DFT results

DFT (r2SCAN) run on cobalt vanadium selenide (CoV2Se4) (C2/m) finished: volume = 18.9 Å³/atom
DFT (r2SCAN) run on Cu3TeS2 (Imm2), (051) surface finished: surface energy = 0.49 J/m2
DFT (r2SCAN) run on Sc4SbS2 (Cmcm) finished: net magnetic moment = 0.00 μB/atom
r2SCAN+U run on nickel manganese oxide (NiMn4O5) (R-3m) finished: shear modulus = 75 GPa, Young's modulus = 196 GPa
DD-r2SCANH with spin-orbit coupling run on ZnGa2GeN4 (Pmn21) finished: theoretical band gap = 3.69 eV; vs experiment: ZnGa2GeN4 (alloy, P63mc): band gap = 3.02 eV
time-dependent r2SCAN run on magnesium aluminum silicide (MgAl3Si6) (Pmma) finished: main peak of electron energy loss by TDDFT = 15.7 eV
hybrid DFT (HSE06) run on Sr2Mn2OSe2F2 (I4/mmm) finished: theoretical band gap = 2.69 eV
r2SCAN+D4 run on Ac2HPO2 (Cmcm) finished: shear modulus = 40 GPa, Young's modulus = 104 GPa